Calculated properties

Zn<sub>2</sub>ZrO<sub>4</sub> in Fd-3m was studied in r2SCAN meta-GGA, where its volume equals 11.7 Å³/atom.

Within rev-vdW-DF2, Ag<sub>2</sub>HgSiSe<sub>4</sub> in I-42m is found to have a volume of 26.6 Å³/atom.

Within TM, NbS in P-6m2 is found to have a volume of 15.4 Å³/atom. In experiments on it, the volume is 15.55 Å³/atom (diffraction).

Within MS0, CsKNa2S2 in P4mm is found to have a volume of 28.3 Å³/atom.

Ta<sub>3</sub>Ga<sub>2</sub>B<sub>2</sub> in Immm was studied in vdW-DF-cx, where its volume equals 13.1 Å³/atom.

Within GGA-PBEsol, PtGeS in P2<sub>1</sub>3 is found to have a volume of 16.8 Å³/atom.

Ti3Rh in Fm-3m was studied in r2SCAN-L (remark: not the ground state; doubtful: the cells may be in different spin or electronic states, so their differences needn't come from the stated change), where its volume equals 16.0 Å³/atom.

Within optB88-vdW, Fr<sub>2</sub>AgBiCl<sub>6</sub> in Fm-3m is found to have a volume of 31.7 Å³/atom.